Computed values

Crystal  Symmetry  Case  experiment  Method  Remark  Magnetic moment [μB/atom]
FeGe2SeTe2  Immm  -  -  TM  not the ground state  0.60
HfFe6Ge6  P6/mmm  -  -  WC  -  0.60
NpAl2  Fd-3m  -  saturation moment per atom = 0.4033 μB (bulk magnetization)  PBEsol  -  1.37
FeMn2Si2  Immm  same cell size and shape as FeTi2Si2  -  vdW-DF-cx  -  1.37
VPt7  Fm-3m  at 4 gigapascals  -  LDA  doubtful  0.13
Pd3Fe7  C2/m  AFM, alternating (010) planes  -  HSEsol  -  0.00
CoAu7Si2  I4/mmm  on the lattice of CoPt7Si2  -  r2SCAN  -  0.20
Rb2CuTlF6  Fm-3m  -  -  MN15-L  -  0.03
CrFeB4  P6/mmm  -  -  r2SCAN+SOC  -  0.50
Co9ZnGa2  P4/mmm  -4.5% biaxial strain in the (001) plane  -  r2SCAN  -  1.14
MnNi2Li  Fm-3m  -  -  MS-B86bl  -  1.13
Ca2RuAg3O6  C2/m  -  -  PBEsol  -  0.24
U3ReO12  Im-3m  biaxially strained by +1.5% in the (110) plane  -  HSE06  -  0.06
NaLi2CrO4  I-42m  -  -  LDA+U  -  0.12
LaYPt4Ni6  Immm  FM state  -  HSE06  -  0.38
MnPd4  P-1  +0.5% axial strain in the [010] direction  -  r2SCAN  -  0.00
Fe5Ge  P-3m1  +1% (11-20) biaxial strain, out-of-plane dimension fixed  -  PBEsol  -  1.70
MnFe5PtCo  Amm2  at 5 gigapascals  -  WC  -  2.13
KTlMnSnI6  R3  on the lattice of TlAgMnSnI6  -  PBEsol  -  0.50
MoMnCl5  C2/c  -  -  HSE06  -  0.29
MnNi6Hg  P-6m2  same cell size and shape as MnNi6Zn  -  r2SCAN-L  -  0.78
Fe2CoPt3  Cmmm  at 20 gigapascals  -  r2SCAN  -  1.54
Fe7Pd  I4/mmm  on the lattice of Fe7Ni  -  LDA  -  1.82
CrPd2Ag  P4/mmm  at 8 gigapascals  -  HSE06  -  0.95
TaTiCo6  I4mm  -  -  GAM  doubtful  0.68
Ba2Cr4As4N  Pmmm  FM state  -  SCAN+rVV10  -  0.97
CdLa2MnO6  R-3  -  -  AM05  -  0.30
VReSe2Te2  P-6m2  same cell size and shape as MoReSe2Te2  -  rev-vdW-DF2  -  0.14
CeCoSb2  P4/nmm  biaxially strained by +1.6% in the (110) plane  -  PBEsol  -  0.19
MoCrSb4  Cm  biaxially strained by +2.4% in the (001) plane  -  HISS  -  0.00
MoZrTi2O8  P422  at 1.5 gigapascals  -  HSE06  -  0.17
Sr3HfFeRuO9  P3m1  -  -  LDA  -  0.26